1. cubic Sr2UNiO6 (No. 225): PBEsol0 calculated band gap 3.74 eV
2. tetragonal BaZrO3 (barium zirconate) (No. 140), +4.5% shear strain between [110] and [001]: DD-PBE0 calculated band gap 4.87 eV; vs lab value: unstrained BaZrO3 (cubic perovskite, Pm-3m): band gap 4.74 eV (UV-visible transmittance)